compound  space group  case  theory  remark  volume [Å³/atom]  observed
2H-barium manganite  P6_3/mmc  -  r²SCAN  not the ground state  13.7  volume 13.54 Å³/atom (diffraction)
Pt2NiCoFe4  Pmmm  superlattice with a 1 + 1 repeat  SevenNet-l3i5 (machine-learned potential)  -  12.8  -
Bi2ScFeO6  R3  1 + 1 superlattice  AM05  -  13.1  -
sodium germanate  Cmc2_1  -  PBE+D3  -  14.2  volume 13.83 Å³/atom (diffraction)
cubic scandium nitride  -  -  GGA-PBE  -  11.5  volume 11.46 Å³/atom (diffraction)
AlAgSeS  I2_12_12_1  superlattice with a 1 + 1 repeat  GGA-PBEsol  -  22.3  -
Pb2GeSn  P-4m2  -  PET-OMAD-S (machine-learned potential)  -  34.8  -
Nb2Ta2TiHfC6  P3m1  superlattice with a 1 + 1 repeat  GGA-PBEsol  -  11.0  -